Computed values

When NiAs-type MoN (space group P63/mmc) (+0.75% uniaxial strain along [1-100]) is calculated with PBE, the average volume per atom is 10.1 Å^3/atom. In the lab, unstrained MoN (P63mc) shows a volume of 10.01 Å³/atom (diffraction). We ran rev-vdW-DF2 on BaSrHf2O6 (space group P4/mmm) and found that its average electron effective mass is 0.48 m_e.